Simulation summary

Formula & Space group & Case & Functional & Remark & B_0 [GPa] & measured \\
\hline
Cu2NbBiO6 & R-3, #148 & - & SevenNet-l3i5 (machine-learned potential) & - & 122 & - \\
In3PAs2 & Imm2, #44 & - & PET-MAD-S 1.6 (machine-learned potential) & - & 59 & - \\
ordered Sn0.1Ge0.9 & R3m, #160 & - & SevenNet-0 (machine-learned potential) & - & 42 & - \\
marcasite-type FeSe2 & Pnnm, #58 & - & PBEsol & - & 139 & bulk modulus 121.6 GPa (marcasite-type orthorhombic, single crystal, 300 K, single-crystal X-ray microdiffraction in diamond anvil cell) \\
LiBiO3 & R-3c, #167 & - & MACE-MPA-0+D3(BJ) (machine-learned potential) & - & 114 & - \\
rock-salt LaP & Fm-3m, #225 & - & LDA & - & 83 & bulk modulus 67 GPa \\
CaBaZr2O6 & P4mm, #99 & - & rigid-ion Morse (force field) & doubtful & 182 & - \\
MgMnTe2 & P-4m2, #115 & - & PBE & - & 36 & - \\
Sr2ZrPbO6 & P4/mmm, #123 & - & LDA & - & 158 & - \\
Ag2Pb3 & P-3m1, #164 & - & PBE+D3(BJ) & - & 53 & - \\
WTiO4 & Cmmm, #65 & - & PBE & - & 231 & - \\
Y5Ga2N7 & R3m, #160 & - & PET-OMat-S (machine-learned potential) & - & 112 & - \\
Pt2AuAg & P2/m, #10 & - & EAM (force field) & - & 209 & - \\
FeGa & Pm-3m, #221 & - & MACE-MPA-0 (machine-learned potential) & - & 113 & - \\
Rh4SnAs & R-3m, #166 & - & PET-OMat-S (machine-learned potential) & - & 165 & - \\
CoAg & P6_3/mmc, #194 & - & EAM (force field) & - & 149 & - \\
ordered AlAs0.5Sb0.5 & R3m, #160 & - & PBE & - & 55 & - \\
HfGeN2 & P4/mmm & - & PBE & - & 189 & - \\
ordered Cd0.5Hg0.5S & P-4m2, #115 & - & r2SCAN+D3(BJ) & - & 62 & - \\
Ta3CrC2 & P63/mmc & - & MACE-MPA-0 (machine-learned potential) & - & 233 & - \\
Pt4SiHf3 & Pm, #6 & - & PET-MAD-S 1.6 (machine-learned potential) & - & 164 & - \\
L12 AuCu3 & - & - & PBEsol & - & 169 & bulk modulus 152 GPa \\
Sc3GaAs4 & P3m1, #156 & on the lattice of In3GaAs4 & MACE-MPA-0 (machine-learned potential) & - & 55 & - \\
InGaAl2Se6 & Pm & - & MACE-MPA-0 (machine-learned potential) & - & 24 & - \\